| Compound | Symmetry | Case | Theory | Remark | Result | experiment |
|---|---|---|---|---|---|---|
| WMo$_{2}$S$_{3}$Se$_{3}$ | No. 8 | neutral copper interstitial (Cu$_\text{i}$), relative to the pure elements, supercell of 27 atoms | SevenNet-0+D3(BJ) (machine-learned potential) | - | formation energy 1.0 eV | - |
| NiAg$_{2}$Cu$_{2}$Al$_{5}$ | No. 8 | - | DFT-r2SCAN | - | density of states within about 0.2 eV of the Fermi level 0.233 states/eV per atom | - |
| SnSi$_{2}$Ge$_{3}$ | No. 119 | (100) facet, H-passivated thin film, t = 6.1 Å | DFT-HSE06 | - | calculated band gap 1.7 eV | - |
| NbAs2 | C2/m | - | rSCAN | doubtful: it includes the strain energy of another functional's geometry | formation energy -0.6 eV/atom | - |
| MoB$_{4}$ | No. 71 | (110) facet, film 10.1 angstroms in thickness | DFT (LDA) | - | calculated band gap 0.0 eV | - |
| ordered Cs$_{3}$OI$_{0.5}$Cl$_{0.5}$ | No. 187 | (11$\bar{2}$0) facet, film 12.2 angstroms in thickness | DFT (LDA) | - | calculated band gap 0.8 eV | - |
| Ni$_{3}$Al$_{4}$ | No. 12 | - | DFT (LDA) | - | volume 13 Å³/atom | - |
| GaAlSb2 | Pmc21 | (010) surface, 15.2 Å film | DFT-PBE | - | calculated smallest direct gap 0.658 eV | - |
| NiPt | No. 166 | - | DFT (LDA) | - | volume 13 Å³/atom | - |
| AlInN2 | P4/mmm | - | MACE-MPA-0 (machine-learned potential) | - | volume 11 Å³/atom | - |
| GaBO$_{2}$S | No. 46 | (010) facet, film 9.0 angstroms in thickness | DFT-PBE | - | ionization potential 6.2 eV | - |
| SiO$_{2}$ | No. 4 | (100) facet, film 13.1 angstroms in thickness | RPBE | doubtful: it includes the strain energy of another functional's geometry | surface energy 1.7 J/m2 | SiO2 (phase not stated): mean surface energy = 0.287 J/m² |
| pyrite-type SnO$_{2}$ | - | (001) facet, film 5.2 angstroms in thickness | DFT-PBE | - | ionization potential 7.3 eV | SnO2 (rutile, P42/mnm): ionisation energy = 8.5 eV |
| Mg4ZnO5 | C2/m | (100) surface, 8.6 Å film | DFT-PBEsol | - | ionization potential 4.4 eV | - |
| TiMo | No. 65 | (100) facet, film 4.7 angstroms in thickness | DFT-r2SCAN | - | work function 3.5 eV | - |
| ordered W$_{0.5}$Mo$_{0.5}$S$_{1.5}$Te$_{0.5}$ | No. 156 | antimony on the tungsten site (Sb$_\text{W}$), 1 out of 4 | rev-vdW-DF2 | - | calculated gap between filled and empty levels 0.000 eV | - |